DFT results

We ran DFT-PBEsol on orthorhombic Bi$_{2}$Se$_{2}$Te [Immm] and found that its theoretical smallest valence-to-conduction band gap at the same k-point is 0.288 eV. Experiment gives Bi2Se2Te (alloy, R-3m) a band gap of 0.25 eV (ARPES at 10-80 K).

We ran HSE12 on TaPdGeSi [Pmn21] and found that its average DOS within approximately ±0.2 eV of the Fermi level is 0.343 states/eV per atom.

We ran PET-MAD-S 1.6+D3(BJ) (machine-learned potential) on rhombohedral Ag$_{2}$ZrCl$_{6}$ [R-3] and found that its atomic volume is 24.4 A^3/atom.

When tetragonal KAg$_{2}$VO$_{4}$ [I-42m] is calculated with DFT-r2SCAN (remark: doubtful), the average electron effective mass is 1.18 m_e.